Simulation summary

We ran r2SCAN meta-GGA on Sc5Co2 (C2/c) and found that its volume is 19.6 Å³ per atom.

We ran BEEF-vdW on RhAgAuZn3 (I4/mmm) and found that its volume is 15.8 Å³ per atom.

We ran r2SCAN meta-GGA on Pd4Au3In2 (C2/m) and found that its volume is 16.8 Å³ per atom.

We ran PET-OMat-S+D3(BJ) (machine-learned potential) on ScAgTe2 (P-421m) and found that its volume is 25.3 Å³ per atom.

We ran MACE-MPA-0 (machine-learned potential) on Ba2CrNbO6 (Fm-3m) (remark: not the ground state) and found that its volume is 13.7 Å³ per atom.

When ilmenite-type ZnTiO3 is calculated with SevenNet-l3i5 (machine-learned potential), the volume is 10.7 Å³ per atom.

We ran HSE06 hybrid DFT on NbPtAg4 (P2/m) and found that its volume is 17.0 Å³ per atom.

We ran HSE06 hybrid DFT on Rb4Mg2IClBr6 (C2/m) and found that its volume is 35.7 Å³ per atom.

When Hf3Ti3Mo2N8 (P2/m) is calculated with DFT (PBEsol), the volume is 10.3 Å³ per atom.

We ran SevenNet-0+D3(BJ) (machine-learned potential) on ZrHf2S6 (P-31m) and found that its volume is 21.6 Å³ per atom.

We ran DFT (PBEsol) on Ti2CuAl (P21/m) and found that its volume is 14.9 Å³ per atom.

We ran HISS on V2In (I4/mmm) and found that its volume is 15.5 Å³ per atom.

We ran DFT (PBEsol) on Cu3ZnAl2 (Imma) and found that its volume is 12.6 Å³ per atom.

We ran r2SCAN meta-GGA on Cs2LaBiSe4 (P2/m) and found that its volume is 35.4 Å³ per atom.

When LaCo4B4 (P42/n) is calculated with r2SCAN+rVV10, the volume is 10.4 Å³ per atom.

We ran r2SCAN meta-GGA on ordered In0.5Ga0.5SeTe (P1) and found that its volume is 30.0 Å³ per atom.

We ran DFT (PBEsol) on CsTbS2 (R-3m) and found that its volume is 28.2 Å³ per atom.

When RhBi2 (P21/c) is measured, the volume is 24.14 Å³/atom (diffraction). When RhBi2 (P21/c) is calculated with DFT (PBEsol), the volume is 24.2 Å³ per atom.

We ran N12 on Hf2Ta2GaSi (C2) and found that its volume is 17.3 Å³ per atom.

When Ca3Zn (Pnma) is calculated with PET-MAD-S 1.6 (machine-learned potential), the volume is 34.1 Å³ per atom.

When Mo3Ge2Si4 (I4/mmm) is calculated with r2SCAN meta-GGA, the volume is 13.9 Å³ per atom.

When V3Rh2 (Fmmm) is calculated with r2SCAN meta-GGA, the volume is 13.5 Å³ per atom.

When Zn2SnGeP4 (I-4) is calculated with DFT (PBEsol), the volume is 21.0 Å³ per atom.

When Mg3IrAu2 (P4/mmm) is calculated with PET-OMAD-S (machine-learned potential), the volume is 16.3 Å³ per atom.